Calculations on tetragonal TaPd in P4/nmm with HSE12+SOC yield a theoretical electronic band gap of 0.00 eV.
Calculations on tetragonal GdZn2Ge2 in I4/mmm with MACE-MPA-0 (machine-learned potential) yield an average volume per atom of 19.1 A^3/atom.
With GGA-PBEsol, we obtain for LiCu2Pd2In in P-4m2 (2 + 2 superlattice) an E_f of -0.21 eV atom⁻¹.
Calculations on orthorhombic HfZrCoNi in Amm2 with optB86b-vdW yield a theoretical electronic band gap of 0.00 eV.
Calculations on hexagonal HgAs2 in P63/mmc with HSE yield a theoretical electronic band gap of 0.00 eV.
With PET-OMAD-S (machine-learned potential), we obtain for rhombohedral Sc4Te2SeS in R3m (1 + 1 superlattice) an average volume per atom of 21.1 A^3/atom.
Calculations on Cs2BiSbS4 in P3m1 (3 + 3 superlattice) with HSE yield a theoretical density of 5.034 g/cm3, an average nearest-neighbor distance ⟨d_NN⟩ of 2.981 angstrom, a cell parameter a of 4.127 angstrom, a unit cell dimension c of 48.62 angstrom, an average distance from Bi to its 6 nearest neighbors of 2.846 angstrom and an average distance from Sb to its 6 nearest neighbors of 2.802 angstrom.
Calculations on W2B in I4/mcm with GGA-PBEsol yield an E_f of -0.30 eV atom⁻¹. In experiments on W2B (I4/mcm), the formation enthalpy is -65.3 kJ/mol (tetragonal C16 CuAl2-type, 298 K).
With r²SCAN, we obtain for orthorhombic molybdenum diarsenide in Cmc21 an average volume per atom of 17.1 A^3/atom. Experiment gives MoAs2 (C2) a volume of 16.77 Å³/atom (diffraction).
Calculations on rhombohedral Hg2Cd2S2TeSe in R3m (2 + 2 superlattice) with HSE yield a theoretical electronic band gap of 0.00 eV.
Calculations on monoclinic LaGaTeSe in Pm (4 + 4 superlattice) with GGA-PBEsol yield a photon energy at which the absorption coefficient reaches 10 μm⁻¹ of 1.633 eV, a reflectance (589 nm) of 48.87 %, an optical constant n at 589 nm of 5.025, an extinction coefficient κ (λ = 589 nm) of 1.735, an optical constant n at 193 nm of 1.090 and an extinction coefficient κ (λ = 193 nm) of 2.320.
Calculations on tetragonal Pt4Ag2InGa in P4/mmm (2 + 2 superlattice) with r²SCAN yield a density of states within about 0.4 eV of the Fermi energy of 0.271 states/eV per atom.
With r²SCAN+D3(BJ), we obtain for monoclinic LuTaS4 in P2/m an E_f of -1.63 eV atom⁻¹.
With HSE, we obtain for cubic Ba2FeRuO6 in Fm-3m a theoretical electronic band gap of 1.49 eV.
With DFT-LDA, we obtain for MgIrRuCoC in Pmmm (1 + 1 superlattice) a density of states within about 0.4 eV of the Fermi energy of 0.809 states/eV per atom.
Calculations on orthorhombic ScCo2AlGa in Cmmm (1 + 1 superlattice) with GGA-PBEsol yield a density of states within about 0.4 eV of the Fermi energy of 0.789 states/eV per atom.
With r²SCAN+rVV10, we obtain for beta-chromium heminitride a theoretical electronic band gap of 0.00 eV. In experiments on it, the band gap is 0 eV (metallic, no gap).
Calculations on cubic CaCuBi in F-43m with r²SCAN yield an average volume per atom of 24.4 A^3/atom.
With GGA-PBEsol, we obtain for tetragonal BaPtInGe2 in I4mm a density of states within about 0.4 eV of the Fermi energy of 0.346 states/eV per atom, a G_VRH of 37.59 GPa, a Hill Young's modulus E_H of 97.30 GPa, an elastic stiffness coefficient c11 of 141.7 GPa, an elastic stiffness coefficient c12 of 43.32 GPa and an elastic stiffness coefficient c13 of 52.80 GPa.
Calculations on RbAlP in C2/m with HSE yield a hole eff. mass (directional harmonic avg.) of 0.477 m0.
With WC, we obtain for trigonal Hf2Nb2C2SeS in P3m1 (2 + 2 superlattice) (remark: doubtful: it includes the strain energy of another functional's geometry) an E_f of -1.10 eV atom⁻¹.
Calculations on Zr2Sn2S4Se3Te in P3m1 (2 + 2 superlattice) with r²SCAN+D3(BJ) yield a theoretical density of 5.043 g/cm3, an average nearest-neighbor distance ⟨d_NN⟩ of 2.646 angstrom, a cell parameter a of 3.758 angstrom, a unit cell dimension c of 24.57 angstrom, an average distance from Sn to its 6 nearest neighbors of 2.695 angstrom and an average distance from Zr to its 6 nearest neighbors of 2.634 angstrom.
Calculations on NbVFe in Pmmn (2 + 2 superlattice) with GGA-PBEsol yield a density of states within about 0.4 eV of the Fermi energy of 0.850 states/eV per atom, a G_VRH of 78.59 GPa, a Hill Young's modulus E_H of 211.0 GPa, an isotropic Poisson ratio (VRH) of 0.342, a polycrystalline longitudinal elastic wave velocity v_l of 6.316 km/s and a polycrystalline transverse sound velocity of 3.093 km/s.
With HSE, we obtain for La2SeSF2 in P4mm (1 + 1 superlattice) an E_f of -3.28 eV atom⁻¹.